First-principles data

We ran r2SCAN+rVV10 on tetragonal LiIrBi [P4/nmm, tetragonal] and found that its V/N is 18.9 Å³ per atom.
When Ti4Ga2C3 [R-3m] is calculated with r²SCAN, the V/N is 12.8 Å³ per atom.
We ran r²SCAN on monoclinic ordered Sr0.25Ca0.75O [C2/m, monoclinic] and found that its V/N is 14.6 Å³ per atom.
We ran r²SCAN on Ni3BeAlSi [Cmcm] and found that its V/N is 10.5 Å³ per atom.
We ran r2SCAN+D4 on rhombohedral YOCl and found that its V/N is 19.4 Å³ per atom. Measurements on YOCl (P4/nmm) find a volume of 16.75 Å³/atom (diffraction).
We ran GGA-PBE on tetragonal Th2AuSb3 [P-4m2, tetragonal] and found that its V/N is 28.5 Å³ per atom.
We ran r2SCAN+rVV10 on cubic RaBaPt [F-43m, cubic] and found that its V/N is 38.3 Å³ per atom.
We ran r2SCAN+rVV10 on cubic LiBaF3 [Pm-3m, cubic] and found that its V/N is 12.4 Å³ per atom.